DFT results

Compound & Space group & Functional & Remark & ΔE$_{f}$ [eV per atom] & experimental value \\
\hline
lithium indium carbide (LiInC$_{12}$) & #191 & PBEsol & - & 0.06 & - \\
CoCdC$_{2}$S$_{6}$ & #148 & PET-OMat-S (machine-learned potential) & - & 0.09 & - \\
Al2NP & R3m & MACE-MPA-0+D3(BJ) (machine-learned potential) & - & -0.81 & - \\
tungsten molybdenum chromium carbide (W$_{2}$MoCrC$_{4}$) & #25 & PBEsol & - & -0.15 & - \\
Hg$_{6}$PAs$_{3}$ & #166 & SevenNet-0 (machine-learned potential) & doubtful: it relaxed to a cell whose proportions differ from the given one's by over 8% & 0.32 & - \\
SnZn5S6 & P3m1 & revPBE & - & -0.63 & - \\
La3AgSnS7 & P6_3, #173 & MACE-MPA-0 (machine-learned potential) & - & -1.52 & - \\
Au$_{2}$CuSn intermetallic & #25 & MACE-MPA-0 (machine-learned potential) & - & -0.02 & - \\
GaBP$_{2}$ & #160 & PET-OMat-S (machine-learned potential) & - & -0.15 & - \\
barium zirconium titanium oxide (Ba$_{2}$ZrTiO$_{6}$) & #25 & PBE & - & -3.22 & - \\
D019 V3Sn & P63/mmc & PBE & doubtful: it includes the strain energy of another functional's geometry & -0.02 & V3Sn (cubic, Pm-3n): formation enthalpy = -66.9 kJ/mol (298 K) \\
ThIrPb & P-62m & r²SCAN & - & -0.74 & - \\
V$_{2}$Nb$_{3}$CN$_{4}$ & #166 & PET-OMat-S (machine-learned potential) & - & -0.83 & - \\
hafnium titanium oxide (HfTiO$_{4}$) & #166 & r²SCAN & - & -3.45 & HfTiO4 (orthorhombic alpha-PbO2 type, disordered, Pbcn): formation enthalpy = -2034 kJ/mol, or -3.513 eV/atom (powder, 298 K, oxide-melt solution calorimetry with tabulated oxide enthalpies) \\
MoWSe$_{2}$Te$_{2}$ & #156 & MACE-MPA-0 (machine-learned potential) & doubtful: it includes the strain energy of another functional's geometry & -0.39 & - \\
Sb2WO6 & Aea2 & PBEsol & doubtful: it includes the strain energy of another functional's geometry & -1.69 & - \\
barium strontium titanium oxide (Ba$_{2}$SrTi$_{3}$O$_{9}$) & #6 & MACE-MPA-0+D3(BJ) (machine-learned potential) & - & -3.34 & - \\
silver indium telluride (AgInTe$_{2}$) & #123 & PBE & - & -0.15 & AgInTe2 (I-42d): formation enthalpy = -123 kJ/mol \\
BaPI & #9 & PBE & doubtful: it includes the strain energy of another functional's geometry & -0.78 & - \\
ruthenium iridium oxide (RuIr$_{3}$O$_{8}$) & #148 & AM05 & doubtful: it includes the strain energy of another functional's geometry & -0.76 & - \\
scandium indium aluminum nitride (Sc$_{2}$InAlN$_{4}$) & #12 & PBE & - & -1.08 & - \\
tungsten molybdenum telluride (WMoTe$_{4}$) & #6 & LDA & doubtful: it includes the strain energy of another functional's geometry & -0.19 & - \\
MoVC2 & P-3m1 & LDA & - & -0.14 & - \\
Zr$_{3}$Cd intermetallic & #221 & PBE & - & -0.08 & - \\